DFT results

Task: estimate the HSE06 result for BiO2Rb [Pbcn, #60].
Answer: calculated smallest valence-to-conduction band separation at the same k-point 3.78 eV

Task: estimate the HSEsol result for Cd4Se3S [Pmn21].
Answer: calculated smallest valence-to-conduction band separation at the same k-point 1.62 eV, calculated Eg (with SOC) 1.51 eV, mass per unit volume 5.51 g cm⁻³ and energy relative to competing phases 2 meV per atom

Q: What does r2SCAN+U give for Cu3ScIn2O6 [P63/mcm]?
A: The calculated smallest valence-to-conduction band separation at the same k-point is 1.65 eV.

Q: What does HSE06 give for BF4KXe2 [I-4, #82]?
A: The calculated smallest valence-to-conduction band separation at the same k-point is 7.79 eV and the calculated Eg (with SOC) is 7.35 eV.

Q: What does HSEsol give for AgCl4Cu2Rb [I222, #23]?
A: The calculated smallest valence-to-conduction band separation at the same k-point is 4.19 eV, the calculated Eg (with SOC) is 3.35 eV, the mass per unit volume is 3.70 g cm⁻³ and the energy relative to competing phases is 11 meV per atom.

Task: estimate the r2SCAN+U result for CuKLa2O4 [P-3m1, #164].
Answer: calculated smallest valence-to-conduction band separation at the same k-point 3.58 eV

Q: What does HSE06 give for BiCa2O6Ta [P21, #4]?
A: The calculated smallest valence-to-conduction band separation at the same k-point is 4.71 eV.

Q: What does HSE06 give for RbMn4O8 [Cm]?
A: The calculated smallest valence-to-conduction band separation at the same k-point is 2.20 eV.

Q: What does HSE06 give for BiScTe3 [Pnma, #62]?
A: The calculated smallest valence-to-conduction band separation at the same k-point is 1.29 eV.

Task: estimate the HSE06 result for CH2O2F2·HF [P-1, #2].
Answer: calculated smallest valence-to-conduction band separation at the same k-point 9.17 eV

Task: estimate the HSE06 result for ordered Ga2Ge0.5Si0.5Te [I-42m, #121].
Answer: calculated smallest valence-to-conduction band separation at the same k-point 1.51 eV

Task: estimate the HSE06 result for K4Sb10Sn6Zn7 [R3m, #160].
Answer: calculated smallest valence-to-conduction band separation at the same k-point 0.55 eV, calculated Eg (with SOC) 0.53 eV, mass per unit volume 5.17 g cm⁻³ and energy relative to competing phases 63 meV per atom

Q: What does r2SCAN+U give for double perovskite Ba2MnO6W?
A: The calculated smallest valence-to-conduction band separation at the same k-point is 2.43 eV and the calculated Eg (with SOC) is 2.40 eV.

Task: estimate the HSE06 result for AsNa2SbSe4 [P-1, #2].
Answer: calculated smallest valence-to-conduction band separation at the same k-point 1.35 eV

Task: estimate the HSE06 result for LiBiSiS4 [P4/nbm].
Answer: calculated smallest valence-to-conduction band separation at the same k-point 2.01 eV

Task: estimate the r2SCANh result for AgBr5Hg4 [Imm2, #44].
Answer: calculated smallest valence-to-conduction band separation at the same k-point 2.15 eV, calculated Eg (with SOC) 1.38 eV, mass per unit volume 7.23 g cm⁻³ and energy relative to competing phases 63 meV per atom

Task: estimate the HSE06 result for N2SnZn [Pmc21, #26].
Answer: calculated smallest valence-to-conduction band separation at the same k-point 1.32 eV and calculated Eg (with SOC) 1.32 eV

Task: estimate the HSEsol result for Ga2H3HgP3Te [Cmc21, #36].
Answer: calculated smallest valence-to-conduction band separation at the same k-point 2.00 eV, calculated Eg (with SOC) 1.94 eV, mass per unit volume 4.80 g cm⁻³ and energy relative to competing phases 52 meV per atom

Task: estimate the HSE06 result for GaInMg2N4Sr [P42/m, #84].
Answer: calculated smallest valence-to-conduction band separation at the same k-point 2.18 eV

Task: estimate the HSE06 result for CrO4W [C2/m, #12].
Answer: calculated smallest valence-to-conduction band separation at the same k-point 2.01 eV, mass per unit volume 7.99 g cm⁻³ and energy relative to competing phases -26 meV per atom

Task: estimate the HSE06 result for AgS3U [C2/m, #12].
Answer: calculated smallest valence-to-conduction band separation at the same k-point 1.27 eV and calculated Eg (with SOC) 1.14 eV

Task: estimate the HSE06 result for Al3As2GeK [Ama2, #40].
Answer: calculated smallest valence-to-conduction band separation at the same k-point 0.75 eV, calculated Eg (with SOC) 0.56 eV, mass per unit volume 3.21 g cm⁻³ and energy relative to competing phases 64 meV per atom

Q: What does HSE06 give for K3CuSn4 [Pmmn]?
A: The calculated smallest valence-to-conduction band separation at the same k-point is 1.08 eV, the mass per unit volume is 3.76 g cm⁻³ and the energy relative to competing phases is -18 meV per atom.

Q: What does HSE06 give for Cd2HgS3 [I-4m2, #119]?
A: The calculated smallest valence-to-conduction band separation at the same k-point is 1.50 eV.

Task: estimate the HSE06 result for Ga2MgN4Sn [I-42m, #121].
Answer: calculated smallest valence-to-conduction band separation at the same k-point 2.40 eV and calculated Eg (with SOC) 2.39 eV

Q: What does HSE06 give for GdB3O6 [C2/m]?
A: The calculated smallest valence-to-conduction band separation at the same k-point is 7.51 eV.

Q: What does HSE06 give for O5V2 [P4/nmm, #129]?
A: The calculated smallest valence-to-conduction band separation at the same k-point is 2.58 eV, the mass per unit volume is 3.08 g cm⁻³ and the energy relative to competing phases is 33 meV per atom.
Experiment gives O5V2 (Pmmn) a smallest direct gap of 2.3 eV (powder, diffuse reflectance) and a density of 3.357 g/cm³.

Q: What does HSE06 give for Tl3Er7In6O24 [R-3] (remark: 4f levels left out)?
A: The calculated smallest valence-to-conduction band separation at the same k-point is 2.65 eV and the calculated Eg (with SOC) is 2.64 eV.

Q: What does r2SCANh give for C4N8SiSr2 [I-42m, #121]?
A: The calculated smallest valence-to-conduction band separation at the same k-point is 5.37 eV, the calculated Eg (with SOC) is 5.15 eV, the mass per unit volume is 2.85 g cm⁻³ and the energy relative to competing phases is 102 meV per atom.

Task: estimate the HSE06 result for Ga2O7Pt2 [C2/m, #12].
Answer: calculated smallest valence-to-conduction band separation at the same k-point 3.55 eV

Q: What does r2SCAN+U give for InNi2O7Y [Imma, #74]?
A: The calculated smallest valence-to-conduction band separation at the same k-point is 1.23 eV.

Q: What does HSE06 give for GaK2Sn4Tl [Cc, #9]?
A: The calculated smallest valence-to-conduction band separation at the same k-point is 0.73 eV.